{"formula": "MgGaTiN₃", "sg": "Cc", "xc": "r2SCAN", "formation energy [eV/atom]": -1.17}
{"formula": "YZr₅N₄", "sg": "C2/m", "case": "(11-2) surface plane", "xc": "r2SCAN", "surface energy γ [J/m2]": 1.54}
{"formula": "scheelite-type silver perrhenate", "experiment": "highest zone-centre phonon = 943 cm⁻¹ (powder, Raman)", "xc": "r²SCAN+rVV10", "highest Γ-point phonon frequency without LO–TO splitting [cm⁻¹]": 955, "position of the strongest Raman peak between 120 and 400 cm⁻¹ [cm⁻¹]": 329, "Raman efficiency of the most intense line between 120 and 400 cm⁻¹ [10⁻⁹ per cm and steradian]": 571.5, "area of the most intense Raman band in the 120–400 cm⁻¹ range as a percentage of the full-spectrum area [%]": 10, "total Raman scattering efficiency in the 120–400 cm⁻¹ range (excluding LO modes) [10⁻⁹ per cm and steradian]": 1384.3}
{"formula": "MoTc4Si3", "sg": "Cmcm", "case": "(100) surface", "xc": "r2SCAN", "work function Φ [eV]": 4.86}
{"formula": "Co₅Ir", "sg": "P-62m", "xc": "r2SCAN", "formation energy [eV/atom]": 0.02}
{"formula": "As₂TeO₈", "sg": "P2₁/c", "xc": "r²SCAN+rVV10", "formation energy [eV/atom]": -1.14}
{"formula": "CuAu-ordered Ga₀.₅Al₀.₅N", "case": "temperature: 300, grain: 20", "xc": "r2SCAN", "phonon thermal conductivity κph in the direction where it is highest, from the Boltzmann equation with r2SCAN at 300 K [W m⁻¹ K⁻¹]": 158.55, "κL (avg., isotopically pure, 300 K, r2SCAN-BTE) [W m⁻¹ K⁻¹]": 154.84, "4-phonon to total scattering rate ratio for heat-carrying modes (phonon BTE, r2SCAN, 300 K) [%]": 2.0, "phonon mean-free-path at a normalised accumulated thermal conductivity of 0.5 at 300 K (Peierls–Boltzmann equation, r²SCAN) [nm]": 326.2, "lattice thermal conductivity along the a axis at 300 K from the Boltzmann transport equation with r2SCAN [W m⁻¹ K⁻¹]": 158.55, "b-axis κl at T = 300 K obtained by solving the BTE with the r²SCAN functional [W m⁻¹ K⁻¹]": 158.55}
{"formula": "ScInSe2", "sg": "R-3m", "xc": "r²SCAN+rVV10", "formation energy [eV/atom]": -1.36}
{"formula": "AgGaGe₂P₄", "sg": "I-42m", "case": "(100) surface plane", "xc": "r2SCAN", "surface energy γ [J/m2]": 0.78}
{"formula": "Ba3Si4P6", "sg": "P21/m", "xc": "r2SCAN", "formation energy [eV/atom]": -0.82}
{"formula": "TaB", "sg": "Cmcm", "experiment": "superconducting temperature = 4 K", "xc": "anisotropic Eliashberg theory in r²SCAN", "Tc within anisotropic Migdal-Eliashberg theory at the r2SCAN level [K]": 0.0}
{"formula": "Au₂InSb", "sg": "P-6m2", "xc": "r2SCAN", "lowest principal value of ρe-ph at 300 K from the r2SCAN functional [uOhm cm]": 14.41, "resistivity ratio of the least conductive to the most conductive direction at the r2SCAN level": 1.49, "electrical resistivity due to phonon scattering at 77 K, calculated with Ziman's formula and the r2SCAN functional [uOhm cm]": 3.66, "phonon-limited temperature coefficient of resistivity α (r2SCAN, 300 K) [% per K]": 0.340, "Drude mean free time of electrons at 300 K from the r2SCAN functional [fs]": 7.6, "Drude plasma frequency calculated with r2SCAN [eV]": 6.32}
{"formula": "Rb₂HgGe", "sg": "Cmcm", "xc": "HSE06", "calculated band gap [eV]": 0.55}
{"formula": "TlBiTeSe", "sg": "R3m", "case": "temperature: 300, bands: hse06, carriers: holes, doping: 19", "xc": "strained cells' levels (r²SCAN, without spin-orbit coupling)", "deformation potential constant for holes [eV]": 5.5}
{"formula": "Ba3Ga2Ge4", "sg": "Cmcm", "xc": "r2SCAN", "atomic volume [A^3/atom]": 27.8}
{"formula": "SmHfZr₄GeNbO₁₆", "sg": "P222₁", "xc": "r2SCAN", "formation energy [eV/atom]": -3.40}